Simulation summary

| Compound | Symmetry | Case | Theory | Remark | Atomic volume [Å³ per atom] | experimental value |
|---|---|---|---|---|---|---|
| InP | P42/mnm, No. 136 | - | HSE06 hybrid DFT | - | 27.1 | InP (F-43m): volume = 25.03 Å³/atom (diffraction) |
| cubic GaN | - | - | DFT (PBEsol) | - | 11.4 | GaN (P63mc): volume = 11.52 Å³/atom (diffraction) |
| ordered Hf0.5Ti0.5Ir | P4/mmm, No. 123 | 1 + 1 superlattice | DFT (PBEsol) | - | 15.8 | - |
| ordered K0.5Rb0.5EuO2 | P2/m, No. 10 | 1 + 1 superlattice | MACE-MPA-0 (machine-learned potential) | - | 18.0 | - |
| Hg3ZnSeSTe2 | P3m1 | 2 + 2 superlattice | DFT (PBEsol) | - | 29.2 | - |
| CeCuSi | P63/mmc | - | MACE-MPA-0 (machine-learned potential) | - | 19.9 | volume = 20.44 Å³/atom (diffraction) |
| ordered CaRhSi0.5Ge0.5N | P21/m, No. 11 | 2 + 2 superlattice | DFT-LDA | - | 15.4 | - |
| delafossite PtCoO2 | - | - | DFT (PBEsol) | - | 10.1 | - |
| Ti2As | I4/mmm, No. 139 | - | r2SCAN meta-GGA | - | 15.9 | - |
| Zr2Ta2FeCo | P422, No. 89 | 2 + 2 superlattice | MACE-MPA-0 (machine-learned potential) | - | 17.0 | - |
| ordered MgSn0.5Si0.5N2 | Cm, No. 8 | 1 + 1 superlattice | r2SCAN meta-GGA | - | 12.3 | - |
| antiperovskite Ti3TlN | - | - | DFT (PBEsol) | - | 14.4 | - |
| ordered V2Al0.5In0.5C | P-3m1, No. 164 | 2 + 2 superlattice | PET-MAD-S 1.6 (machine-learned potential) | - | 12.6 | - |
| Pb2SeS | P4/nmm | 2 + 2 superlattice | PET-MAD-S 1.6 (machine-learned potential) | - | 28.2 | - |
| Fe6Sc2N | P4/mmm | - | MACE-MPA-0 (machine-learned potential) | - | 12.1 | - |
| Cs5KAs2 | P-6m2 | - | r2SCAN meta-GGA | - | 46.8 | - |
| Ti3Nb3Si2 | Pmm2, No. 25 | 1 + 1 superlattice | PET-MAD-S 1.6 (machine-learned potential) | - | 16.2 | - |
| Ba2ScBiN6 | P4/mmm | 2 + 2 superlattice | r2SCAN+SOC | - | 16.2 | - |
| VB | Pnma | - | MACE-MPA-0 (machine-learned potential) | - | 9.1 | VB (Cmcm): volume = 9.43 Å³/atom (diffraction) |
| ordered Ga0.5Al0.5Se0.5S0.5 | P3m1, No. 156 | - | SevenNet-0+D3(BJ) (machine-learned potential) | - | 23.2 | - |
| LaYOs4 | Pmma | 2 + 2 superlattice | PET-MAD-S 1.6 (machine-learned potential) | - | 18.6 | - |
| TiPtCuAu | I-4m2, No. 119 | - | DFT (PBEsol) | - | 14.6 | - |
| EuLiTeF | P4/nmm, No. 129 | - | SevenNet-0 (machine-learned potential) | - | 21.5 | - |
| cubic BaZrO3 | Pm-3m | - | rigid-ion Morse (force field) | - | 14.8 | volume = 14.73 Å³/atom (diffraction) |
| ordered Ba0.5Ca0.5Ag2Ge2 | P4/mmm, No. 123 | 1 + 1 superlattice | PET-MAD-S 1.6 (machine-learned potential) | - | 21.6 | - |
| TiRhCu | Cmcm, No. 63 | - | SevenNet-0 (machine-learned potential) | doubtful: it relaxed to a cell whose proportions differ from the given one's by over 8% | 14.0 | - |
| NiAs-type ScTe | - | - | PET-OMat-S (machine-learned potential) | - | 26.0 | - |
| ReWTe4 | P-3m1 | 2 + 2 superlattice | r2SCAN+rVV10 | - | 26.0 | - |
| MgAt2 | I-42d, No. 122 | - | DFT (PBEsol) | - | 43.1 | - |
| LaYMgGa | P4mm, No. 99 | - | DFT (PBEsol) | - | 25.9 | - |
| wurtzite InAs | P63mc | - | HSE06 hybrid DFT | - | 28.4 | InAs (F-43m): volume = 27.79 Å³/atom (diffraction) |
| LaBr2I | P21/m, No. 11 | - | DFT (PBEsol) | - | 32.5 | - |